Calculated properties

Formula & Symmetry & Case & Theory & Calculated minimum direct band gap [eV] & expt. \\
\hline
hexagonal InGaO3 & P63/mmc & at 3 GPa & HSE06@PBE & 3.516 & InGaO3 (β-Ga2O3 type, C2/m) at ambient pressure: band gap 3.3 eV (approximate) \\
willemite-II silicon nitride & I-43d, #220 & 15 GPa & PBEsol & 4.277 & Si3N4 (cubic spinel, Fd-3m) at ambient pressure: band gap 4.8 eV (powder, soft X-ray absorption and emission spectroscopy) \\
NaAg4Cl5 & C2/m & - & GFN1-xTB (tight binding) & 2.444 & - \\
BaSnP2O8 & C2/m & +1.6% uniaxial strain along [001] & HSE06@PBE & 5.932 & unstrained BaSnP2O8 (C2/m): optical gap 3.65 eV (UV absorption edge, UV-Vis absorption) \\
scandium(III) telluride (Sc2Te3) & - & two-dimensional (2D) nanosheet, uniaxial ε = -2% along the shortest lattice translation & HSE06 & 1.823 & - \\
Sc4AlN5 & R-3m & -1% uniaxial strain along [11-20] & PBE & 1.234 & - \\
Mg4Zn3O7 & R3m & at 2 GPa & PBE & 2.235 & - \\
zinc-blende gallium nitride & F-43m, #216 & 3 GPa & B3LYP & 3.317 & GaN (cubic, F-43m) at ambient pressure: band gap 3.3 eV \\
indium nitride (InN) & - & +1.5% equibiaxial strain in (0001) & HSE06 & 0.645 & unstrained InN (P63mc): band gap 0.7 eV (photoluminescence) \\
1:2 ordered perovskite barium calcium tantalate & - & - & r2SCAN & 3.941 & - \\
ordered PbHf0.5Ti0.5O3 & P4mm, #99 & P4mm before relaxation & HSE06 & 4.075 & - \\
ordered InSe0.75S0.25 & P3m1, #156 & - & PBE & 0.417 & - \\